crystal & symmetry & system & method & remark & result & expt. \\
\hline
La-Ni-Zn compound LaNi2Zn3 & P6/mmm, No. 191 & - & DFT (r2SCAN) & - & shear modulus 38 GPa; Young's modulus 102 GPa & - \\
ordered MgIn0.2Ga1.2Al0.6Te4 & C2, No. 5 & - & the study of doping limits (r2SCAN, against HSE06's band edges) & - & p-type doping limit above the valence-band top 0.82 eV; n-type doping limit below the conduction-band bottom 0.77 eV; lower doping limit 0.77 eV & - \\
ordered MgTe0.2Se0.8 & I4/m, No. 87 & - & r2SCAN+rVV10 & - & bulk modulus 64 GPa & - \\
Co2Pt3Ge3 & Pbam & no spin & DFT (r2SCAN) & - & density 13.42 g/cm³; cohesive energy 4.86 eV/atom; states at Fermi level 0.555 per eV per atom & - \\
BaZn2O3 & Cmc21 & - & r2SCAN+rVV10 & - & density 5.95 g/cm³; energy above competing phases 11 meV/atom; cohesive energy 4.45 eV/atom & - \\
Cs3K2Sr2Ta2O8F3 & C2/m, No. 12 & - & DFT (r2SCAN) & - & net moment 0.00 μB per atom & - \\
Ba2Sr4C9 & C2/m & - & hybrid DFT (HSE06) & - & calculated band gap 1.27 eV & - \\
(100)-oriented pyrite-type PtN2 surface & - & - & r2SCAN+rVV10 & a learned potential puts a cut that couldn't be used 0.27 J/m² lower & semilocal electron affinity 3.98 eV; semilocal ionisation energy 5.72 eV & - \\
Li6CdGe3Te2Se4S4 & P1, No. 1 & - & hybrid DFT (HSE06) & - & calculated least direct gap 2.17 eV; calculated band gap with spin-orbit coupling 2.01 eV & - \\
Ni-Zn-Sn compound Ni2Zn3Sn & Fd-3m, No. 227 & - & r2SCAN+rVV10 & - & shear modulus 22 GPa; Young's modulus 63 GPa & - \\
PbGe12Si11O46(O2) & P1, No. 1 & (011) surface plane & DFT (r2SCAN) & - & surface energy 0.85 J/m² & - \\
Ca3MoRe4O20 (calcium molybdenum rhenium oxide) & Cc, No. 9 & - & DFT (r2SCAN) & - & shear modulus 22 GPa; Young's modulus 56 GPa & - \\
PbZn26Te27 (lead zinc telluride) & F-43m, No. 216 & - & r2SCAN+rVV10 & - & volume 28.7 Å³ per atom & - \\
GaClF2 & C2/m, No. 12 & - & r2SCAN+rVV10 & - & density 3.71 g/cm³; energy above competing phases 46 meV/atom; cohesive energy 3.90 eV/atom & - \\
Sc2Mo3O12 & Pbcn & - & an optimally tuned hybrid (PBE-based) & - & tuned share of exact exchange at short range 24.8 %; spread of the Wannier function that it's tuned on 1.07 Å² & - \\
(001)-oriented RbSr3Cu11FeO16 surface & Cm, No. 8 & - & DFT (r2SCAN) & may be polar & surface energy 0.78 J/m² & - \\
famatinite-type In0.25Ga0.75N & - & - & hybrid DFT (HSE06) & - & calculated least direct gap 2.20 eV & In0.25Ga0.75N (alloy, wurtzite, P63mc): band gap = 2.71 eV (film, spectroscopic ellipsometry) \\
ZrTa4S & P4/nmm & - & DFT (r2SCAN) & - & net moment 0.00 μB per atom & - \\
K2Ba5F12 & R-3m & - & r2SCAN+rVV10, harmonic & - & lowest optical phonon at Γ (negative if imaginary) by r2SCAN 27 cm⁻¹; highest phonon at Γ without the LO shift by r2SCAN 338 cm⁻¹; lowest phonon among the waves that double the cell (negative if imaginary) by r2SCAN 12 cm⁻¹; most imaginary phonon (negative, or 0 if there is none) by r2SCAN 0 cm⁻¹; top of the phonon spectrum by r2SCAN 346 cm⁻¹; mean phonon frequency by r2SCAN 183 cm⁻¹ & - \\
LaSb3O9 & P21/m, No. 11 & - & DFT (r2SCAN) & - & density 6.40 g/cm³; energy above competing phases 39 meV/atom; cohesive energy 4.83 eV/atom & - \\
Bi4Se3S3 & Pmc21 & - & hybrid DFT (HSE06) & - & calculated least direct gap 1.68 eV; calculated band gap with spin-orbit coupling 1.11 eV & - \\
La6PtBr10 & P-1 & - & r2SCAN+rVV10 & - & density 5.38 g/cm³; energy above competing phases 18 meV/atom; cohesive energy 4.69 eV/atom & - \\
ZrTi2GeSi5 & Cmcm, No. 63 & - & DFT (r2SCAN) & - & shear modulus 103 GPa; Young's modulus 245 GPa & - \\
Cs-Y-Au compound CsY18Au38 & P4/mmm, No. 123 & - & DFT (r2SCAN) & - & volume 21.7 Å³ per atom & - \\
HfO2 (hafnium oxide) & P63/mmc, No. 194 & - & HSE06+D3 & - & net moment 0.00 μB per atom & - \\
Co2AlGe (cobalt aluminum germanide) & Fm-3m, No. 225 & - & DFT (r2SCAN) & - & density 7.85 g/cm³; energy above competing phases 56 meV/atom; cohesive energy 4.50 eV/atom; states at Fermi level 0.27 per eV per atom & - \\
YAlAs2 (yttrium aluminum arsenide) & P3m1, No. 156 & - & hybrid DFT (HSE06) & - & calculated least direct gap 1.59 eV; calculated band gap with spin-orbit coupling 0.86 eV & - \\
(103)-oriented ordered Mg0.75Zn0.25Se surface & I-42m, No. 121 & - & r2SCAN+rVV10 & - & surface energy 0.74 J/m² & - \\
Ba5In3HfTa3O18 & C2/m & - & r2SCANh & - & calculated band gap 3.85 eV & - \\
Ti6O11 (titanium oxide) & C2/m, No. 12 & - & DFT (PBEsol) & - & mean linear thermal expansion at 300 K in the full quasi-harmonic approximation by PBEsol 8.7 10⁻⁶/K; share of the positive part of the expansion at 300 K that modes with a negative Grüneisen parameter cancel, by PBEsol 3 % & - \\
Rb2MgZn2Si2H12 & R-3m, No. 166 & - & DFT (r2SCAN) & - & volume 16.7 Å³ per atom & - \\
Er2Pt9Ga3 & C2/c & (010) surface & RPBE & - & adsorption energy of O by RPBE 0.41 eV; adsorption energy of CO by RPBE -1.25 eV; adsorption energy of O less that of CO by RPBE 1.65 eV & - \\